According to r²SCAN, Rh8Au (I4/mmm) (-1% biaxial strain parallel to (001)) has an atomic volume of 14.0 Å3/atom. According to GGA-PBEsol, ScBiO4 (Cmmm) (under an applied pressure of 6 GPa) has an atomic volume of 12.4 Å3/atom. As measured, C6H10F6N2Si (P2/c) at ambient pressure has a volume of 9.40 Å³/atom (100 K, diffraction). According to r2SCAN+rVV10, C6H10F6N2Si (P2/c) (under an applied pressure of 4 GPa) has an atomic volume of 8.0 Å3/atom. At the r²SCAN level, CuAg5 (Cmmm) (-3% biaxial strain parallel to (001)) shows an atomic volume of 16.1 Å3/atom. According to r²SCAN, Cu4In4Se7S (Imm2) (uniaxial [010] strain of -2.4%) has an atomic volume of 23.9 Å3/atom. According to r2SCAN+rVV10, CdSn2S3 (Cmcm) has an atomic volume of 23.0 Å3/atom. At the LDA level, RbPtF6 (R-3m) shows an atomic volume of 13.7 Å3/atom. At the PET-OMat-S (machine-learned potential) level, Eu2Co3RuSi4 (C222) (uniaxial [010] strain of +2%) shows an atomic volume of 16.2 Å3/atom. According to MS-B86bl, SnPtO4 (P2/m) has an atomic volume of 11.7 Å3/atom. According to MACE-MPA-0+D3(BJ) (machine-learned potential), CdGePSb (Cc) (P1 configuration, 67% heteroatomic pairs) has an atomic volume of 26.0 Å3/atom. According to r²SCAN, epsilon-tungsten semicarbide (+2% biaxial strain parallel to (11-20)) has an atomic volume of 12.8 Å3/atom. According to GAM, L10 FeAu has an atomic volume of 15.9 Å3/atom. At the GGA-PBEsol level, RhCuAl2 (P4/mmm) shows an atomic volume of 13.0 Å3/atom. According to HSE, TaPb2 (P6_222) has an atomic volume of 22.7 Å3/atom. At the GGA-PBEsol level, In4Ga3P3As4 (R3m) (under an applied pressure of 6 GPa) shows an atomic volume of 22.8 Å3/atom. At the PET-OMAD-S (machine-learned potential) level, Ta2Au3 (I4/mmm) (uniaxial [100] strain of -1%) shows an atomic volume of 16.9 Å3/atom. At the GGA-PBEsol level, IrBi2 (C2/m) shows an atomic volume of 25.2 Å3/atom. According to GGA-PBEsol, PtZr3S6Se2 (R-3m) (uniaxial [0001] strain of -0.8%) has an atomic volume of 22.1 Å3/atom. According to GGA-PBEsol, AgLi8 (I4/mmm) has an atomic volume of 18.1 Å3/atom. Experimentally, C7H9NO2S (P1) at ambient pressure has a volume of 10.14 Å³/atom (295 K, diffraction). According to SevenNet-0+D3(BJ) (machine-learned potential), C7H9NO2S (P1) (under an applied pressure of 2 GPa) has an atomic volume of 8.3 Å3/atom. According to r2SCAN+D3(BJ)-ATM+SOC, In5Al3As4Sb4 (R3m) has an atomic volume of 29.2 Å3/atom. According to GFN1-xTB (tight binding), TaW3SSe7 (P3m1) (uniaxial [11-20] strain of -0.5%) has an atomic volume of 18.4 Å3/atom. According to r²SCAN, Mo2CoNiSi2 (F-43m) has an atomic volume of 14.1 Å3/atom. According to r2SCAN+D3(BJ), SrSb2O4 (R-3m) has an atomic volume of 18.0 Å3/atom. Experiment gives VPt3 (Pm-3m) a volume of 14.49 Å³/atom (diffraction). According to GGA-PBEsol, VPt3 (Pmmn) has an atomic volume of 14.4 Å3/atom. According to r²SCAN, BaSrH2Br4 (Pm) has an atomic volume of 28.5 Å3/atom. According to MACE-MPA-0+D3(BJ) (machine-learned potential), SiSSe (I-4m2) has an atomic volume of 23.0 Å3/atom. At the r²SCAN level, Sn2GePb (I-42d) (uniaxial [001] strain of +1.5%) shows an atomic volume of 33.5 Å3/atom. At the r2SCAN+D3(BJ) level, Cs3H2F (P-3m1) shows an atomic volume of 29.7 Å3/atom. At the GGA-PBEsol level, KAsN2 (Fd-3m) shows an atomic volume of 16.3 Å3/atom. According to LDA, WNi3 (P6_3/mmc) has an atomic volume of 11.2 Å3/atom. According to SevenNet-l3i5 (machine-learned potential), La3Ni2N6 (I4/mmm) (under an applied pressure of 1.5 GPa) has an atomic volume of 13.3 Å3/atom.